Calculated properties

- CdRe3N6 [R3, no. 146]: PBE ρ_calc 9.40 g/cc, E_compound − E_competing phases 238 meV/atom, cohesive energy (E_coh) 5.37 eV/atom, total density of states (TDOS) at EF 0.16 per eV per atom
- V6As [Cmmm, no. 65]: PBEsol computed band gap Eg 0.00 eV
- Ba2TaIrSe6 [Pnnm, no. 58]: PBEsol ρ_calc 7.45 g/cc
- NaAgZn2As2 [P4/nmm, no. 129], spin polarisation off: r2SCAN volume per atom 19.8 Å3/atom
- Li3FeNbO5 [P-1, no. 2]: r²SCAN+U (remark: the magnetic order is undecided) net magnetization 0.00 μB/atom
- Zr2Al [Fddd]: PBE formation enthalpy -0.26 eV/atom
- SrLaNiO4 [I4mm, no. 107]: PBE net magnetization 0.00 μB/atom
- GaCrWO6 [P-42_1m, no. 113]: r²SCAN+U ρ_calc 7.14 g/cc, E_compound − E_competing phases 17 meV/atom
- KTl4O2I [P21/m]: r²SCAN+rVV10 volume per atom 26.5 Å3/atom
- CuMn2F6 [P321, no. 150]: r2SCAN formation enthalpy -2.51 eV/atom
- lithium metaborate (LiBO2) [Pmc2_1, no. 26]: HSE06 computed band gap Eg 8.40 eV; vs experiment: LiBO2 (P21/c): optical gap = 7.56 eV (vacuum-UV transmission cutoff)
- Cu3Au-type ScPt3, compare: mixture: LDA computed Eg (LDA) 0.00 eV